Compound & Space group & System & Theory & Remark & Highest zone-center phonon frequency [cm-1] & measured \\
\hline
In3ScC3 & #194 & - & PET-OMat-S (machine-learned potential) & without LO-TO splitting & 597 & - \\
SnGePb & #44 & - & PET-OMat-S (machine-learned potential) & without LO-TO splitting & 196 & - \\
NaAgHI & #99 & - & SevenNet-l3i5+D3(BJ) (machine-learned potential) & without LO-TO splitting & 593 & - \\
CsO & Immm & at 1 GPa & LDA & without LO-TO splitting & 863 & CsO (Immm) at ambient pressure: highest zone-centre phonon = 742.5 cm⁻¹ (powder, Raman) \\